Ba2LuNbO6 in Fm-3m; HISS+SOC; theoretical band gap 5.36 eV
AgSc$_{2}$In in #123, lattice parameters set to MgSc$_{2}$In values; PBEsol; theoretical band gap 0.00 eV
Mg$_{2}$Ag$_{4}$Si$_{2}$SeS$_{7}$ in #6; r2SCAN; theoretical band gap 1.85 eV
In$_{2}$Ga$_{2}$PAs$_{3}$ in #156, 4 GPa; HSE12s; theoretical band gap 0.84 eV
ZrIrZnIn in #216, uniaxially strained by +2% along [110], zero transverse strain; MS-B86bl; theoretical band gap 0.00 eV
Cs$_{2}$ZnF$_{5}$ in #123, (001)-plane biaxial strain: +1%; HSE06; theoretical band gap 0.00 eV
IrAgCu2Al4 in P3m1; HISS+SOC; theoretical band gap 0.00 eV
ZrNbAlC in #186; HSE06; theoretical band gap 0.00 eV
SbSeCl in #12; r2SCAN+rVV10; theoretical band gap 1.03 eV
wurtzite MgSe in P63mc, -2.4% biaxial strain in the (10-10) plane; HSE06; theoretical band gap 3.66 eV [experiment: unstrained MgSe (zincblende, F-43m): band gap = 4.0 eV]
Ag2ZnSnSe3S in Cm; GW (G0W0@HSE06); theoretical band gap 0.97 eV
Al$_{5}$P$_{3}$As$_{2}$ in #160, (0001)-plane biaxial strain: +2.4%; SCAN0; theoretical band gap 2.90 eV
Cs6OSe2 in P-3m1; HSE06; theoretical band gap 2.79 eV
Mo2AlNi in Cmmm; r2SCAN; theoretical band gap 0.00 eV
Nb$_{3}$AlC$_{2}$ in #194; HSE06; theoretical band gap 0.00 eV
Cs2NaAsF6 in Fm-3m; LDA; theoretical band gap 4.58 eV
CdHg2SnTe4 in I-4; HSE06; theoretical band gap 0.75 eV
Zr4InAl in P-6m2; TM; theoretical band gap 0.00 eV
Nb4Se3S5 in Cm; TASK; theoretical band gap 0.00 eV
GaAl$_{2}$PAs$_{2}$ in #44; PBEsol; theoretical band gap 1.34 eV
SrMgAu$_{2}$Al$_{2}$ in #164; r2SCAN+SOC; theoretical band gap 0.00 eV
BiLi2Rb in R-3m, No. 166; sX-LDA; theoretical band gap 0.30 eV
LaYCuZn in #99; PBEsol; theoretical band gap 0.00 eV
ilmenite-type magnesium metagermanate in #148, uniaxially strained by +1% along [0001], zero transverse strain; AK13; theoretical band gap 5.29 eV [experiment: unstrained MgGeO3 (Pbca): optical gap = 5.68 eV (polycrystal, 295 K, diffuse reflectance)]
BeGePAs in #24; HSE06; theoretical band gap 1.37 eV
Cs2SeF2Br3Cl in Fmm2; r2SCAN+D3(BJ)-ATM; theoretical band gap 2.23 eV
Lu2Si2O7 in C2/m, at 8 GPa; HSE06; theoretical band gap 6.67 eV [experiment: Lu2Si2O7 (C2/m) at ambient pressure: optical gap = 7.15 eV (10 K, exciton peak in synchrotron VUV luminescence excitation)]
AlClI$_{2}$ in #1; vdW-DF3-opt1; theoretical band gap 2.23 eV
HfMoP in P-62m; HSE12; theoretical band gap 0.00 eV
Sb2S2Se in Pnnm; PBEsol; theoretical band gap 0.00 eV [experiment: Sb2S2Se (alloy, Pnma): band gap = 1.42 eV (film, optical transmission)]
B1 calcium telluride; revM06; theoretical band gap 3.90 eV [experiment: optical gap = 4.1 eV]
Cs$_{2}$MnCl$_{4}$Br$_{2}$ in #139; PBEsol+U; theoretical band gap 0.21 eV